First-principles data

* triclinic arsenious sulfide [P-1, No. 2]: DFT (LDA) calculated E_g 1.39 eV [experimental value: As2S3 (amorphous, glass): band gap 2.5 eV]
* rhombohedral Sc2InGaO6 [R3, No. 146], uniaxial strain ∥ [0001]: -2%: revPBE hole conductivity effective mass (directional harmonic mean) 1.496 mₑ
* Cu [Fm-3m]: DFT-PBE density of states within about 0.2 eV of the Fermi energy 0.307 states/eV per atom, mean Fermi speed 10.78 10⁵ m/s, polycrystalline shear modulus in the Voigt-Reuss-Hill approximation 51.52 GPa, E_VRH 137.9 GPa, elastic constant C11 177.8 GPa, elastic constant C12 124.3 GPa [experimental value: shear modulus 45.5 GPa (polycrystal, 293 K), Young's modulus 124 GPa (bulk), C11 168.4 GPa (single crystal, 300 K, adiabatic), C12 122.1 GPa (fcc)]
* trigonal MoSn2S3Se3 [P3m1, No. 156], 0.5 GPa: DFT-PBEsol (remark: doubtful) density of states within about 0.2 eV of the Fermi energy 0.200 states/eV per atom
* monoclinic LiZn2O3 [C2/c, No. 15], constrained to the LiMn2O3 lattice: DFT-PBEsol mean nearest-neighbour (NN) spacing 1.998 angstrom, mean radius of the first coordination shell around the zinc site 2.030 angstrom
* rhombohedral InGa3Al2P6 [R3, No. 146]: GFN1-xTB (tight binding) cell volume per atom 22.5 Å3/atom
* trigonal chromium diselenide [P-3m1, No. 164], +1.5% biaxial strain in (0001), no Poisson relaxation: DFT-r2SCAN calculated E_g 0.00 eV [experimental value: CrSe2 (1H (trigonal prismatic) monolayer, P63/mmc): band gap 0.75 eV (monolayer, film, nanostructure, scanning tunneling spectroscopy)]
* Sn2PtS2Se4, sheet, +3.2% biaxial strain in its plane: HSE06@PBE (remark: doubtful) electron affinity 4.57 eV
* monoclinic Ge4S2SeTe [Pm, No. 6], ε_biax = +2% in the (001) plane: GW (G0W0 from PBE) calculated E_g 1.16 eV
* zinc aluminate spinel [Fd-3m, No. 227], ε_biax = +1.5% in the (001) plane: rigid-ion Morse (force field) ΔE vs. the undeformed cell 2.853 meV per atom, average in-plane stress (tensile positive) 3.217 GPa
* Mg6ZnO7 [R-3m], -1.5% biaxial strain in the (10-10) plane: PET-MAD-S 1.6 (machine-learned potential) cell volume per atom 9.1 Å3/atom
* 1T-titanium(IV) selenide, 1.5 GPa: r2SCAN+D3(BJ) density of states within about 0.2 eV of the Fermi energy 0.242 states/eV per atom, mean Fermi speed 3.455 10⁵ m/s
* rhombohedral Lu2GaAlO6 [R3, No. 146]: DFT-PBEsol (remark: doubtful) cell length a 5.280 angstrom, average of the 6 shortest interatomic distances from the Lu site 2.211 angstrom
* tetragonal In2GaAl3P6 [P-4m2, No. 115], ε_biax = -1% in the (110) plane: DFT-PBEsol hole conductivity effective mass (directional harmonic mean) 0.260 mₑ, ΔE vs. the undeformed cell 1.590 meV per atom, average in-plane stress (tensile positive) -1.175 GPa
* orthorhombic InGaAlP3 [Imm2, No. 44], ε_biax = +3% in the (001) plane: GW (G0W0 from PBE) calculated min. direct gap 1.799 eV
* orthorhombic Al2B2N3Sb [Amm2, No. 38], 4 GPa: DFT-PBE longest center-to-vertex distance in the Sb coordination polyhedron 2.908 angstrom, relative change in volume ΔV/V_0 -5.072 %
* MoNbSe4 [Cmmm]: SevenNet-l3i5 (machine-learned potential) lowest ω_opt(Γ) (< 0 if imaginary) -84.34 cm-1
* t-tellurium, +4.5% [1-100]/[0001] shear strain: PBE+D3 lowest ω_opt(Γ) (< 0 if imaginary) 76.52 cm-1
* monoclinic HfZrSe4 [P2_1/m, No. 11]: DFT-PBEsol cell volume per atom 26.6 Å3/atom
* cubic SrCo2 [Fd-3m, No. 227], constrained to the SrRh2 lattice: PET-OMat-S (machine-learned potential) (remark: without LO-TO splitting) highest-frequency Γ mode without LO–TO splitting 166 cm-1
* monoclinic Cd4SSe2Te [Cm, No. 8]: DFT-r2SCAN formation energy from the elements -0.70 eV per atom
* rhombohedral CdAuAlO4 [R3m, No. 160]: DFT-PBEsol cell volume per atom 12.4 Å3/atom
* orthorhombic SnReO5 [Amm2, No. 38]: SCAN total magnetic moment per atom 0.00 μB per atom
* CdI2-type anhydrous magnesium chloride: rVV10 cell volume per atom 22.3 Å3/atom [experimental value: volume 22.68 Å³/atom (diffraction)]